DFT results

| Crystal | Space group | Method | G [GPa] | Modulus of elasticity [GPa] | experimental value |
|---|---|---|---|---|---|
| TiSiS | P4/nmm | r²SCAN+rVV10 | 102 | 247 | - |
| Ti2CrTc3 | Cmmm | r2SCAN meta-GGA | 103 | 269 | - |
| Sr2FeO4 | I4/mmm | r2SCAN meta-GGA | 71 | 178 | - |
| BaClF | Pnma | r2SCAN meta-GGA | 23 | 59 | - |
| Re2GaAlSi2 | Pmma | r2SCAN meta-GGA | 177 | 419 | - |
| Na2PtCuSn2 | P21/c | r2SCAN meta-GGA | 21 | 57 | - |
| Mn2Al3Si | P4mm | r2SCAN meta-GGA | 101 | 244 | - |
| CrFe2Pt4 | P4/mmm | r2SCAN meta-GGA | 96 | 252 | - |
| Mg12Ni23VO36 | Amm2 | r²SCAN+U | 117 | 292 | - |
| Fe3Co3B2Sb | P42/mcm | GGA-PBEsol | 71 | 185 | - |
| GdAg15Al7[BO3(OH)](BO4)7 | P1 | r2SCAN meta-GGA | 42 | 115 | - |
| ZnAlSiN3 | I-42d | r²SCAN+rVV10 | 130 | 325 | - |
| GaAlS2 | R3m | r²SCAN+rVV10 | 23 | 56 | - |
| wurtzite beryllium sulphide | P63mc | r²SCAN+rVV10 | 69 | 168 | - |
| NiHg3 | Cmme | r2SCAN meta-GGA | 34 | 87 | - |
| Ba7BiCu4Ir4O24 | P-1 | r²SCAN+U | 51 | 134 | - |
| Sr6Mn2Fe2O13 | Cmmm | r2SCAN meta-GGA | 79 | 199 | - |
| PdPt2Sn3S3 | Pca21 | r²SCAN+rVV10 | 63 | 162 | - |
| double perovskite NaLa2TaO6 | - | r2SCAN meta-GGA | 56 | 143 | - |
| ThMo6Te8 | R-3 | r2SCAN meta-GGA | 40 | 101 | - |
| Mg6CdMnGa8Al8O32 | P1 | r2SCAN meta-GGA | 109 | 278 | - |
| LaMoSbO6 | Pnna | r2SCAN meta-GGA | 38 | 96 | - |
| LiHoTe2 | R-3m | r2SCAN meta-GGA | 21 | 53 | - |
| β-diantimony tetroxide | - | r²SCAN+rVV10 | 78 | 188 | - |
| Mn6Co13 | R-3 | r2SCAN meta-GGA | 113 | 280 | - |
| Ba3Ge4Te | Pnma | r²SCAN+rVV10 | 14 | 36 | - |
| Zr3N4 (zirconium(IV) nitride) | P21/m | GGA-PBEsol | 110 | 284 | Zr3N4 (Pnma): Young's modulus = 171.5 GPa (film, mean of five paired hardness and modulus readings) |
| Rh2In2Sn | P-3m1 | r2SCAN meta-GGA | 55 | 146 | - |
| CuZn4S4Cl | P213 | r2SCAN meta-GGA | 25 | 68 | - |
| Hg4CdTe5 | P3m1 | r²SCAN+rVV10 | 13 | 35 | Hg0.8Cd0.2Te (alloy, F-43m): Young's modulus = 48.1 GPa (single crystal, (111) face, Bridgman-grown) |
| BaAl3Si | P4/mmm | r2SCAN meta-GGA | 27 | 69 | - |
| Cs3LaF6 | Ia-3 | r²SCAN+rVV10 | 6 | 18 | - |